As1 La3 S2 (space group Immm, no. 71) by HSE06 hybrid DFT -> Debye temperature from elastic constants 312.3 K
Al6 Lu2 Pd1 (space group P3̄m1, no. 164) by PET-MAD-S 1.6 (machine-learned potential) -> elastic constant C44 38.78 GPa, isotropic Poisson ratio (VRH) 0.278, aggregate compressional wave velocity V_P 4.915 km/s, aggregate shear-wave velocity V_S 2.723 km/s, Debye temperature from elastic constants 344.1 K
rock-salt calcium monoselenide by evGW0@r2SCAN -> calculated band-gap energy 3.85 eV [expt.: band gap 3.85 eV (NaCl structure, 2 K, indirect, X-Gamma)]
TaNb3P3N (space group Cm) by DFT-LDA (remark: doubtful: it includes the strain energy of another functional's geometry) -> alloy formation enthalpy from the Cm parent compounds TaNb₃P₄ and TaNb₃N₄ 154.3 meV/atom
white tin (elemental tin), uniaxial strain ∥ [110]: +3%, transverse dimensions constant by HISS+SOC -> calculated band-gap energy 0.00 eV [expt.: unstrained Sn (I41/amd): band gap 0 eV (a metal, no gap)]
Mg2Cd2S3Te (space group Cmmm) by DFT (PBEsol) -> Debye temperature from elastic constants 328.3 K
La2 Ru1 Se1 (space group P4/mmm, no. 123) by MACE-MPA-0 (machine-learned potential) -> Voigt–Reuss–Hill shear modulus 23.53 GPa, Young's modulus (Voigt–Reuss–Hill average) 63.07 GPa, elastic constant C11 87.76 GPa, elastic constant C12 70.56 GPa, elastic constant C13 32.77 GPa, elastic constant C33 146.4 GPa
Br1 H1 S1 Tl2 (space group P2₁/m, no. 11) by DFT (PBEsol) -> average volume per atom 25.3 Å^3/atom
Ca1 O8 Te1 Zr2 (space group Cmmm, no. 65), (001)-plane biaxial strain: -3% by DFT (PBEsol) -> calculated band-gap energy 2.49 eV
Mo1 Ta4 (space group R3̄m, no. 166), uniaxially strained by +1.5% along [112̄0] by HISS -> DOS within ~0.2 eV of E_F 0.788 states/eV per atom, energy difference ΔE with respect to the unstrained lattice 2.422 meV/atom, uniaxial stress (tension positive) 3.450 GPa
Sr6GeO8 (space group Fm-3m) by SevenNet-0+D3(BJ) (machine-learned potential) -> isotropic Poisson ratio (VRH) 0.259, aggregate compressional wave velocity V_P 5.829 km/s, aggregate shear-wave velocity V_S 3.326 km/s, Debye temperature from elastic constants 430.5 K
HfZr3N (space group Pm-3m) by PET-OMAD-S (machine-learned potential) -> aggregate compressional wave velocity V_P 4.915 km/s, aggregate shear-wave velocity V_S 2.528 km/s, Debye temperature from elastic constants 320.3 K
Al2 N1 P5 Si2 Sr2 (space group P1, no. 1) by r2SCAN meta-GGA -> average volume per atom 20.8 Å^3/atom
isokite (CaMgPO₄F), sheared by +3.38% between the [100] and [010] axes by HSE06 hybrid DFT -> calculated band-gap energy 7.71 eV
Mg1 P2 Sn1 (space group I4̄2d, no. 122) by DD-RSH-CAM -> calculated minimum direct energy gap 2.130 eV
Cd1 Pb3 S6 Sn2 (space group Amm2, no. 38) by r2SCAN meta-GGA -> density 6.373 g/cc, average distance from each atom to its closest neighbor 2.752 Å, a-axis lattice constant 5.871 Å, cell parameter along the b axis 5.879 Å, unit-cell parameter c 17.57 Å, ⟨d_NN⟩ (S site, 6-fold coordination) 2.937 Å
Cd1 Mg4 Se6 Zn1 (space group P2/m, no. 10) by DFT (PBEsol) (remark: doubtful) -> low-frequency dielectric constant 30.0
Al2 As3 Ga1 (space group P31m, no. 157) by r2SCAN meta-GGA -> E_form -0.56 eV per atom
PN2Cl5 (space group P1) by rVV10 (remark: doubtful) -> electron effective mass m* 2.56 mₑ
Al2 As1 Sb1 (space group Pmn2₁, no. 31) by PET-OMAD-S (machine-learned potential) -> E_form -0.25 eV per atom
Bi1 La2 (space group I4/mmm, no. 139) by DFT (PBEsol) -> DOS within ~0.2 eV of E_F 1.398 states/eV per atom
Cl4 O4 Sc3 V1 (space group Fmm2, no. 42) by HSE06+D3(BJ) -> highest spin moment of any atom 1.647 Bohr magnetons
Ir1 Ni5 (space group Cmmm, no. 65), (010)-plane biaxial strain: -2.25% by r2SCAN meta-GGA -> magnetization M 0.77 μ_B/atom
Al3 Ga1 S4 Te2 (space group Cm, no. 8) by r2SCAN meta-GGA -> average volume per atom 25.9 Å^3/atom